Simulation summary

ZnSnO3 (R32, No. 155), neutral interstitial zinc (Zn_{i}), 40 atoms per supercell
functional: r2SCAN+D3(BJ)-ATM
theoretical widest gap near the Fermi level: 1.650 eV
theoretical gap between filled and empty levels: 0.000 eV
measured: undoped ZnSnO3 (R-3): band gap 3.7 eV (powder, optical absorption)

AgNCO (Cmcm, No. 63), silicon atom occupying an oxygen lattice site (SiO), 1 out of 8
functional: r2SCAN+D3(BJ)-ATM
theoretical widest gap near the Fermi level: 0.774 eV
theoretical gap between filled and empty levels: 0.305 eV
measured: undoped AgNCO (Cmcm): optical gap 4.0 eV (optical)

Sr2AuGe3 (Fmmm, No. 69), neutral vacant germanium site (VGe) (site 2 of 2), 24 atoms per supercell, pure elements as reference
functional: PET-OMat-S (machine-learned potential)
formation energy: 1.2 eV

YPd2Sn, (110) film, thickness of about 7 Å, with substitution of the outermost Pd by Rh
functional: TASK
work function: 3.3 eV